Calculated properties

At the optB88-vdW level, a free-standing 2D crystal of rhombohedral moly disulfide (3-layer slab) (remark: doubtful) shows a valence band maximum below the vacuum level of 5.55 eV. When MoS2 (2H monolayer, P63/mmc) is measured, the ionisation energy is 6.02 eV (monolayer, UPS). According to r2SCAN+D3(BJ), InAlAsP (Cm) (remark: doubtful: it includes the strain energy of another functional's geometry) has an alloy formation enthalpy from the Cm parent compounds InAlAs₂ and InAlP₂ of 3.251 meV/atom. At the DFT-PBEsol level, the neutral V_C defect (site 5 of 5) in rhombohedral ordered Sn₀.₂Si₀.₈C (R3m, #160) (cell size N_atoms = 40) shows a mean outward relaxation of the nearest neighbours around the defect of 0.026 Å and a maximum displacement of a host atom from its unrelaxed position of 0.143 Å. At the DFT-PBE level, hexagonal MoSiC₂ (P6₃mc, #186) (remark: without LO-TO splitting) shows a top zone-centre optical mode of 758 cm^-1. According to SevenNet-0 (machine-learned potential), rhombohedral PdFe(112̄0) surface (R3̄m, #166) (thickness t = 8.1 Å) has a surface energy of 1.94 J m-2. According to DFT-PBE, YbMg2SbBi (P3m1) has an elastic modulus C33 of 65.11 GPa, an elastic modulus C44 of 27.43 GPa and a ν (Hill average) of 0.227. At the DFT-PBE level, the (100) surface of HfO2 (Pca21) (10.4 Å film) (remark: doubtful: it includes the strain energy of another functional's geometry) shows a surface energy of 1.28 J m-2. At the DFT-PBE level, monoclinic Ga₂AlAs₂Sb(010) surface (Cm, #8) (thickness t = 6.3 Å) shows a mean nearest-neighbour distance of 2.515 Å, a z_max − z_min of the slab's atomic positions of 4.859 Å and a minimum distance between any two atoms of 2.454 Å. According to WC, CsCl-type TiFe(110) surface (thickness t = 16.5 Å) has an average DOS within approximately ±0.2 eV of the Fermi level of 0.573 states/eV per atom. According to DFT-PBE, the Si_Ga defect (next to 6 Ga, 2 Hf and 4 Ti) in tetragonal ordered Hf₀.₅Ti₀.₅Ga₂ (I4̄m2, #119) (1 out of 16) (remark: doubtful: it includes the strain energy of another functional's geometry) has a substitution energy E_sub of 0.21 eV. According to DFT-PBE, the (110) surface of zinc-blende CdTe (F-43m) (16.1 Å film) has a valence band maximum below the vacuum level of 5.20 eV. When it is measured, the ionisation energy is 5.79 eV (single crystal, (110) face, 1x1 surface). At the PET-OMAD-S (machine-learned potential) level, rhombohedral LuScPt₂Bi₂ (R3m, #160) shows a lowest ω_opt(Γ) (< 0 if imaginary) of 57.74 cm^-1. At the PBE+D3(BJ) level, a sheet of ZrSnS2Se2 (Pm) (2 layers) (remark: doubtful) shows a WF of 5.84 eV. At the DFT-PBE level, the neutral Alᵢ defect in hexagonal LaYAl₆ (P6̄m2, #187) (48-atom host supercell, chemical potentials taken from the elemental phases) (remark: doubtful: it includes the strain energy of another functional's geometry) shows a formation energy of 2.28 eV. According to DFT-r2SCAN, c-elemental silicon has a calculated maximum gap around the Fermi energy of 0.775 eV and a calculated HOMO-LUMO energy gap ΔE_HL of 0.775 eV. In the lab, it shows a band gap of 1.12 eV (diamond cubic, 300 K, absorptance spectroscopy with Tauc analysis). According to DFT-PBEsol, monoclinic Ni₃Al₄(001) surface (C2/m, #12) (thickness t = 9.1 Å) has an average DOS within approximately ±0.2 eV of the Fermi level of 0.550 states/eV per atom. At the DFT-PBEsol level, β-moly disilicide(0001) surface (P6₂22, #180) (thickness t = 6.6 Å) shows a mean nearest-neighbour distance of 2.511 Å, a z_max − z_min of the slab's atomic positions of 4.441 Å and a minimum distance between any two atoms of 2.450 Å. According to DFT-PBE, V substituting for Ti in ZrTiS4 (Pmmn) (1 in 4) has a lattice parameter a of 3.557 Å, a unit-cell edge length b of 4.954 Å, a c-axis length of 17.31 Å, a mean dopant–neighbour distance over the 6 closest atoms of 2.423 Å and a ΔV_atom/V_atom of -0.349 %. At the DFT-PBE level, rhombohedral ordered Cd₀.₅Hg₀.₅S₀.₅Te₀.₅(112̄0) surface (R3m, #160) (thickness t = 8.9 Å) shows an electron affinity (EA) of 4.44 eV. At the DFT-PBE level, a sheet of GeBiSbTe4 (R3m) (2 layers) (remark: doubtful) shows an electron affinity (EA) of 4.13 eV. At the DFT-PBEsol level, ZrGa2-type TiAl₂(100) surface (thickness t = 11.8 Å) (remark: doubtful: it includes the strain energy of another functional's geometry) shows a surface energy of 1.93 J m-2. At the DFT-PBE level, chalcopyrite copper indium selenide shows a cell volume per atom of 25.4 A^3/atom. Measurements on it find a volume of 24.30 Å³/atom (293 K, diffraction). At the DFT-PBEsol level, hexagonal LaGa₂ (P6/mmm, #191) shows a lattice parameter a of 4.273 Å and a c-axis length of 4.379 Å. As measured, it has a = 4.33, c = 4.41 Å (AlB2 type (C32)). According to PBE+D3(BJ), monoclinic ordered MoS₁.₅Se₀.₅ (C2/m, #12) has a lattice parameter a of 25.15 Å, a unit-cell edge length b of 3.180 Å, a c-axis length of 5.503 Å, a density of 5.667 g/cm^3, a mean nearest-neighbour distance of 2.419 Å and a lattice parameter β (conventional cell) of 102.2 deg.